Computed values

crystal, symmetry, case, functional, remark, result, measured
indium nitride (InN), -, "slab model of the (110) surface, thickness ≈ 8 Å, Al substituted for the outermost In", GGA-PBEsol, -, mean density of states in a window of roughly ±0.2 eV centred on E_F 0.239 states/eV per atom, -
chromium (Cr), "Im3̄m, No. 229", "(111)-oriented surface, 4.9 Å thick film", GGA-PBEsol, -, mean density of states in a window of roughly ±0.2 eV centred on E_F 1.311 states/eV per atom, -
MnSiSb₂, "P3m1, No. 156", -, LDA, -, mean density of states in a window of roughly ±0.2 eV centred on E_F 0.453 states/eV per atom; average v_F 4.373 10⁵ m/s; spin polarisation in the vicinity of the Fermi level -30.36 %; maximum spin magnetic moment on a single atom 3.986 Bohr magnetons, -
ThCr2Si2-type SrCo₂P₂(101) surface, "I4/mmm, No. 139", 3.5 Å thick film, GGA-PBEsol, doubtful, mean density of states in a window of roughly ±0.2 eV centred on E_F 0.709 states/eV per atom; spin polarisation in the vicinity of the Fermi level -43.46 %, -
MoCo₂B₄, -, "slab model of the (001) surface, approximately 12 Å thick", GGA-PBEsol, -, mean density of states in a window of roughly ±0.2 eV centred on E_F 0.400 states/eV per atom, -
ordered Hf₀.₅Zr₀.₅C(112̄0) surface, "R3̄m, No. 166", 8.3 Å thick film, LDA, -, mean density of states in a window of roughly ±0.2 eV centred on E_F 0.420 states/eV per atom, -
ScVAl₂, "Pmmm, No. 47", -, r²SCAN, -, mean density of states in a window of roughly ±0.2 eV centred on E_F 0.715 states/eV per atom; average v_F 3.003 10⁵ m/s, -
HfZrN2, P-6m2, -, GGA-PBE, -, mean density of states in a window of roughly ±0.2 eV centred on E_F 0.256 states/eV per atom, -
half-Heusler MgCuSn(110) surface, -, 6.5 Å thick film, LDA, doubtful, mean density of states in a window of roughly ±0.2 eV centred on E_F 0.404 states/eV per atom, -
hcp strontium(101̄0) surface, "P6₃/mmc, No. 194", 14.5 Å thick film, r2SCAN+D4, -, mean density of states in a window of roughly ±0.2 eV centred on E_F 1.376 states/eV per atom, -
InSb, P4/nmm, "sheet, 2 layers", PBE+D3(BJ), "doubtful: the k-mesh, or the interpolation on it, may be too coarse", mean density of states in a window of roughly ±0.2 eV centred on E_F 0.132 states/eV per atom, -
ordered Hf₀.₅Zr₀.₅As₂(100) surface, "Pmn2₁, No. 31", 7.3 Å thick film, LDA, doubtful, mean density of states in a window of roughly ±0.2 eV centred on E_F 0.267 states/eV per atom, -
AlB₂P₂As(112̄0) surface, "P3m1, No. 156", 10.0 Å thick film, GGA-PBEsol, -, mean density of states in a window of roughly ±0.2 eV centred on E_F 0.131 states/eV per atom, -
Ag2Cu, -, "(0001) film, about 13 Å thick ({111} on the underlying cubic axes), with Au for the outermost Ag", WC, -, mean density of states in a window of roughly ±0.2 eV centred on E_F 0.289 states/eV per atom, -
AuCu₅, -, "slab model of the (001) surface, ≈13-Å-thick layer, film plane {111} in the underlying cubic frame, outermost Cu exchanged for Mg", GGA-PBE, -, mean density of states in a window of roughly ±0.2 eV centred on E_F 0.357 states/eV per atom, -
CaF2-type nickel disilicide(110) surface, -, 3.8 Å thick film, GGA-PBE, -, mean density of states in a window of roughly ±0.2 eV centred on E_F 0.328 states/eV per atom, -
rock salt niobium carbide(001) surface, "Fm3̄m, No. 225", 8.9 Å thick film, GGA-PBEsol, -, mean density of states in a window of roughly ±0.2 eV centred on E_F 0.389 states/eV per atom, -
RuIr, -, "slab model of the (110) surface, ≈8-Å-thick layer, film plane {100} in the underlying cubic frame, outermost Ir exchanged for Ni", LDA, -, mean density of states in a window of roughly ±0.2 eV centred on E_F 1.429 states/eV per atom, -
PdPtSTe, "R3m, No. 160", -, rev-vdW-DF2, -, mean density of states in a window of roughly ±0.2 eV centred on E_F 0.580 states/eV per atom; average v_F 6.061 10⁵ m/s, -
WNi(110) surface, "P4/mmm, No. 123", 11.3 Å thick film, GGA-PBE, doubtful, mean density of states in a window of roughly ±0.2 eV centred on E_F 0.914 states/eV per atom, -
Pb₂CGe(112̄0) surface, "R3m, No. 160", 8.1 Å thick film, GGA-PBE, "doubtful: the cells may differ in a second way, such as a distortion that only some of them made, so their differences needn't come from the stated change", mean density of states in a window of roughly ±0.2 eV centred on E_F 0.331 states/eV per atom, -
MgZn2-type ZrRu₂(101̄0) surface, -, 4.4 Å thick film, GGA-PBEsol, -, mean density of states in a window of roughly ±0.2 eV centred on E_F 1.440 states/eV per atom, -
vanadium(III) oxychloride (VOCl), "Pmmn, No. 59", -, LDA, -, mean density of states in a window of roughly ±0.2 eV centred on E_F 0.894 states/eV per atom; spin polarisation in the vicinity of the Fermi level 99.99 %; maximum spin magnetic moment on a single atom 1.479 Bohr magnetons, "ordered moment = 1.3 μB (for V, 2 K, neutron powder diffraction)"
TaW2, Fmmm, "(001) surface, 20.2 Å film", GGA-PBEsol, -, mean density of states in a window of roughly ±0.2 eV centred on E_F 0.538 states/eV per atom, -
nickel (Ni), -, "slab model of the (110) surface, thickness ≈ 7 Å, Pt substituted for the outermost Ni", GGA-PBEsol, -, mean density of states in a window of roughly ±0.2 eV centred on E_F 1.708 states/eV per atom; spin polarisation in the vicinity of the Fermi level -56.79 %; maximum spin magnetic moment on a single atom 0.769 Bohr magnetons, -
L10 NiFe(110) surface, "P4/mmm, No. 123", 3.5 Å thick film, LDA, -, mean density of states in a window of roughly ±0.2 eV centred on E_F 0.962 states/eV per atom; spin polarisation in the vicinity of the Fermi level -58.57 %; maximum spin magnetic moment on a single atom 2.799 Bohr magnetons, -
PtPdNi₂(110) surface, "Pmmm, No. 47", 4.3 Å thick film, LDA, -, mean density of states in a window of roughly ±0.2 eV centred on E_F 2.010 states/eV per atom; spin polarisation in the vicinity of the Fermi level -64.51 %; maximum spin magnetic moment on a single atom 0.796 Bohr magnetons, -
Fe₂CoNi₂(110) surface, "I4mm, No. 107", 5.2 Å thick film, GGA-PBEsol, -, mean density of states in a window of roughly ±0.2 eV centred on E_F 1.087 states/eV per atom; spin polarisation in the vicinity of the Fermi level -69.30 %; maximum spin magnetic moment on a single atom 2.942 Bohr magnetons, -
RuNiSi₄, "P4/mmm, No. 123", -, GGA-PBE, -, mean density of states in a window of roughly ±0.2 eV centred on E_F 0.354 states/eV per atom; VRH shear modulus G 44.48 GPa; Hill-averaged Young's modulus 121.9 GPa; C11 201.8 GPa; C12 113.5 GPa; C13 145.3 GPa, -
NiCuAl₂(110) surface, "P4/mmm, No. 123", 6.1 Å thick film, GGA-PBEsol, -, mean density of states in a window of roughly ±0.2 eV centred on E_F 0.413 states/eV per atom, -
ordered Cd₀.₅Zn₀.₅, -, "slab model of the (112̄0) surface, approximately 9 Å thick", GGA-PBE, doubtful, mean density of states in a window of roughly ±0.2 eV centred on E_F 0.410 states/eV per atom, -
ordered Ta₀.₅Nb₀.₅S₂, "Cm, No. 8", "free-standing 2D crystal, 2 monolayers", PW91, -, mean density of states in a window of roughly ±0.2 eV centred on E_F 0.751 states/eV per atom, -